compound & symmetry & case & theory & remark & result & experiment \\
\hline
C7H9NO2S & P1 & at 2 GPa & r2SCAN+D3(BJ) & doubtful: the cell isn't fully relaxed & average electron effective mass 1.83 m_e & - \\
Pb5C3Ge2 & P3m1 & - & PET-MAD-S 1.6 (machine-learned potential) & - & volume 23.9 Å3/atom & - \\
Sc2TeS & R3m & +2% (10-10) biaxial strain & DFT-PBEsol & doubtful: the k-mesh, or the interpolation on it, may be too coarse & electronic density of states near the Fermi level (within about 0.2 eV) 0.222 states/eV per atom; avg. Fermi velocity v_F 2.870 10⁵ m/s & - \\
SnPt2SSe5 & P3m1 & +1% (0001) biaxial strain & LDA+SOC & - & electronic density of states near the Fermi level (within about 0.2 eV) 0.158 states/eV per atom & - \\
Zr3NiGa2Al3 & P-62m & - & SevenNet-l3i5 (machine-learned potential) & - & lowest zone-center optical phonon frequency (negative if imaginary) 106.7 cm⁻¹ & - \\
HfZrS2Se2 & P1 & - & PET-OMAD-S (machine-learned potential) & doubtful: it includes the strain energy of another functional's geometry & ΔE relative to the Cm configuration -0.037 meV atom⁻¹ & - \\
gallium trichloride (GaCl3) & P-1 & at a pressure of 2 GPa & r2SCAN+rVV10 & - & volume 23.3 Å3/atom & GaCl3 (C2/m) at ambient pressure: volume 29.31 Å³/atom (diffraction) \\
HfTi2Ni4Sb4 & Ama2 & - & hybrid DFT (HSE06) & - & volume 18.5 Å3/atom & - \\
Au2MgSiSeTe3 & P1 & - & vdW-DF-cx & - & calculated E_gap 0.92 eV & - \\
Ge3S2Te4 & P3m1 & -1% biaxial strain in the (0001) plane & rev-vdW-DF2 & - & electronic density of states near the Fermi level (within about 0.2 eV) 0.712 states/eV per atom; total energy per atom referenced to zero strain 1.804 meV atom⁻¹; mean in-plane stress σ_∥ (positive = tensile) -1.109 GPa & - \\
TaMnNi5Rh & Pmmm & uniaxial strain ∥ [010]: +1.6% & SCAN & - & volume 12.0 Å3/atom & - \\
ZnPtSn & F-43m & - & MACE-MPA-0 (machine-learned potential) & - & polycrystalline P-wave velocity 3.216 km/s; polycrystalline transverse sound velocity 1.263 km/s; Debye temperature from elastic constants 156.5 K & - \\
MnFe4Co15 & P4/mmm & - & MEAM (force field) & - & bulk elastic modulus 207 GPa & - \\
V7Rh & I4/mmm & -3% biaxial strain in the (001) plane & DFT (r2SCAN) & - & mean in-plane stress σ_∥ (positive = tensile) -11.98 GPa & - \\
W4CuAgGa2 & Pm & +1.5% (001) biaxial strain & optPBE-vdW & - & calculated E_gap 0.00 eV & - \\
Hf2RhHg3 & P4mm & - & OFR2 & - & E_f -0.23 eV atom⁻¹ & - \\
AgHg2InSe4 & Ama2 & - & DFT (LDA) & - & calculated E_gap 0.00 eV & - \\
Ag3SO3F3 & R3 & - & SevenNet-0 (machine-learned potential) & without LO-TO splitting & highest optical phonon frequency at Γ 1246 cm⁻¹ & - \\
Rb2AgF5 & P4/mmm & uniaxial strain ∥ [100]: -1% & LAK & - & electronic density of states near the Fermi level (within about 0.2 eV) 0.620 states/eV per atom & - \\
PtPdNi2SiGe3 & Pm & - & WC & - & electronic density of states near the Fermi level (within about 0.2 eV) 0.334 states/eV per atom & - \\
Cu4I3Cl & P-43m & -1% (001) biaxial strain & PET-OMAD-S+D3(BJ) (machine-learned potential) & - & total energy per atom referenced to zero strain 0.690 meV atom⁻¹; mean in-plane stress σ_∥ (positive = tensile) -0.469 GPa & - \\
FePt4AgGa2 & P4/mmm & - & PBEsol+SOC & not the ground state & magnetic moment per atom 0.43 μ_B/atom & - \\
Pb7SSe5Te & R3m & uniaxial strain ∥ [0001]: +3% & DFT (r2SCAN) & - & a 4.341 Å; length of lattice vector c 77.40 Å; density 7.907 g/cc; mean nearest-neighbour (NN) spacing 3.094 Å; distance from selenium to the closest atom in its first coordination shell 3.095 Å; distance from selenium to the furthest atom in its first coordination sphere 3.107 Å & - \\
TaPd7 & I4/mmm & - & optB86b-vdW & - & electronic density of states near the Fermi level (within about 0.2 eV) 0.456 states/eV per atom & - \\
Sb4SSeTe4 & - & atomically thin sheet, -2% uniaxial strain along the shortest lattice vector & HSE06@PBE & doubtful & ionization potential 5.02 eV & - \\
calcium thioaluminate (CaAl2S4) & I422 & - & G0W0+BSE & - & n at 589 nm including e–h interaction 2.335 & - \\
BaMgSeSO8 & R3 & at a pressure of 5 GPa & DFT (r2SCAN) & - & calculated smallest valence-to-conduction band gap at the same k-point 5.139 eV & - \\
Ir5Ge & C2/m & - & DFT-PBEsol & - & E_f 0.06 eV atom⁻¹ & - \\
KOsOCl4 & C2/m & uniaxial strain ∥ [010]: -1.6% & r2SCAN+D3(BJ) & doubtful: the k-mesh, or the interpolation on it, may be too coarse & maximum spin magnetic moment on a single atom 0.660 μ_B & - \\
Sr2CoPO6 & Fm-3m & - & MACE-MPA-0 (machine-learned potential) & - & volume 11.1 Å3/atom & - \\
ZnAg2SnS4 & I222 & - & DFT (r2SCAN) & - & E_f -0.45 eV atom⁻¹ & - \\
SrPtGe3 & I4mm & -4.5% biaxial strain in the (001) plane & rev-vdW-DF2 & - & electronic density of states near the Fermi level (within about 0.2 eV) 0.275 states/eV per atom; total energy per atom referenced to zero strain 30.56 meV atom⁻¹; mean in-plane stress σ_∥ (positive = tensile) -5.407 GPa & - \\